formula, space group, system, method, result, expt.
cubic Ta2Co21B6, "Fm-3m, #225", -, r2SCAN meta-GGA, "largest site-resolved magnetic moment 2.11 μB; saturation magnetisation μ_0M_s 1.01 T; unsigned degree of spin polarisation at E_F 40 %; lowest energy among non-FM spin configurations, referenced to FM 18 meV per magnetic atom", -
monoclinic LaLuTi2O7, "P21, #4", -, r²SCAN+U, mean atomic volume 12 A^3/atom, -
hexagonal Ba5AuV3O12, "P63/m, #176", -, r²SCAN+U, net magnetization 0.0 Bohr magnetons per atom, -
tetragonal HfZn2Al, "P4/mmm, #123", (212) surface, GGA-PBEsol, WF 4.1 eV, -
orthorhombic Cs5SiBiAs2, "Pnma, #62", -, r2SCAN meta-GGA, ΔE_f -0.5 eV atom⁻¹, -
tetragonal Mn3Fe2As2S, "I4/mmm, #139", "double counting: fixed, bands: r2scan, kelvin: 600", "r²SCAN+DMFT at 600 K with a fixed double counting, paramagnetic, with an assumed rate for phonons", DMFT resistivity at 600 K 257 μΩ cm; paramagnetic DMFT Seebeck coefficient at 600 K -16 uV/K, -
monoclinic RuAsSe, "P21/c, #14", (100) surface, r²SCAN+rVV10, surface energy per unit area 1.3 J/m², -
CsMgAl2F9, C2/c, -, r2SCAN meta-GGA, ΔE_f -3.8 eV atom⁻¹, -
Li5MgHf18N24, P-3m1, -, GGA-PBEsol, net magnetization 0.0 Bohr magnetons per atom, -
tetragonal Pb12Bi2Se15, "I4/m, #87", (101) surface, r²SCAN+rVV10, surface energy per unit area 0.4 J/m², -
LaCoN, P42/mmc, -, r2SCAN meta-GGA, shear modulus of elasticity 56 GPa; elastic modulus (E) 147 GPa, -
Fe2CoIr, P4/mmm, -, r2SCAN meta-GGA, net magnetization 2.3 Bohr magnetons per atom, -
orthorhombic Naples yellow, "Ima2, #46", -, "r²SCAN, Reuss's bound at 300 K", r2SCAN Reuss-averaged bulk modulus at 300 K 122.4 GPa, -
tetragonal SnSb5Te4, "I4/mmm, #139", -, r²SCAN+rVV10, bulk modulus B_0 53 GPa, -
rhombohedral Rb4Pt3S5, "R3c, #161", -, r2SCAN meta-GGA, calculated bandgap energy 1.9 eV, -
monoclinic Mo3O7F2, "C2, #5", -, r2SCAN meta-GGA, polarization-dependent reflectance difference (555 nm) 0 points, -
Na2Ba2O, P63/mmc, -, "r²SCAN, for the best-conducting or the mean polarisation", first plasmon energy E_p (best-conducting or mean polarisation) 3.95 eV, -
rhombohedral tetraarsenic trisulfide (As4S3), "R3m, #160", -, r2SCAN meta-GGA, ε_∞ (r2SCAN) 5.76, -
La3Cu3BiSb3, R3c, -, r2SCAN meta-GGA, mean atomic volume 25 A^3/atom, -
hexagonal LiPd2Ag2, "P63/mmc, #194", -, GGA-PBEsol, mean atomic volume 15 A^3/atom, -
orthorhombic CsBa2GaTe4, "Pnma, #62", -, r²SCAN+rVV10, ρ 5.27 g/cm³; energy relative to competing phases 70 meV/atom; atomisation energy per atom 3.72 eV atom⁻¹, -
hexagonal PdPt2Te3, "P63/mmc, #194", (10-10) surface, r²SCAN+rVV10, WF 4.8 eV, -
cubic RaPo, "Pm-3m, #221", -, GGA-PBEsol, ρ 8.72 g/cm³; energy relative to competing phases 78 meV/atom, -
alumotantite (aluminium tantalate), -, -, r2SCAN meta-GGA, mean atomic volume 10 A^3/atom, volume = 10.06 Å³/atom (diffraction)